Simulation summary

I4Sr (P-1, triclinic) by HSE -> theoretical band gap 2.5 eV
Ca2HfO4 (Pbca, orthorhombic) by r2SCAN, Reuss's bound at 300 K -> B_R (300 K, r2SCAN) 131.4 GPa
tetragonal Ba2YCu3O6 (P4/mmm) by r2SCAN+U -> ΔE_f -2.2 eV atom⁻¹
Al7Cr (Cmmm, orthorhombic), element: Al by r²SCAN -> average Al 2p3/2 screening shift 0.07 eV
Cu2InS3 (Fdd2, orthorhombic) by r2SCAN+rVV10 -> shear modulus μ 25 GPa, Young's modulus 68 GPa
V5GaC2 (Immm) by r2SCAN+rVV10 -> K_0 235 GPa
ZnAl2O4 spinel (Fd-3m) by r2SCANh -> ion-clamped dielectric constant 3.13, min ω_opt(Γ) 197 1/cm, highest Γ-point phonon frequency including LO–TO splitting 844 1/cm
Al3ZnZr2 (P63/mmc, hexagonal) by DFT-LDA -> magnetic moment 0.0 Bohr magnetons per atom
Al2InPd5 (116) surface (I4/mmm, tetragonal) by r²SCAN -> E_surf 1.4 J/m²
CN2Ti3 (C2/m, monoclinic) by r²SCAN -> shear modulus μ 206 GPa, Young's modulus 497 GPa
GeLi2S3 (110) surface (Cc, monoclinic) by r2SCAN+rVV10 -> E_surf 0.5 J/m²
CaCd2O3 (Immm, orthorhombic) by HSE -> theoretical band gap 2.1 eV
BeCdGe2P4 (I-4, tetragonal) by r2SCANh -> low-frequency dielectric constant 11
Ag2GeNiO4 (P2/m, monoclinic) by HSE -> IR intensity of the strongest mode (HSE06) 1345 km/mol per formula unit, total IR intensity per unit volume (HSE06) 44.11 km/mol per Å³, relative contribution of the most intense peak to the total infrared intensity at the HSE06 level 32 %, highest Γ-point phonon frequency without LO–TO splitting (HSE06) 702 1/cm
BaY2MgO5 (Immm) by HSE -> volume per atom 14 Å3/atom
CuFO3P (P-1, triclinic) by r2SCAN+U+rVV10 -> volume per atom 13 Å3/atom; vs experiment: volume = 13.04 Å³/atom (120 K, diffraction)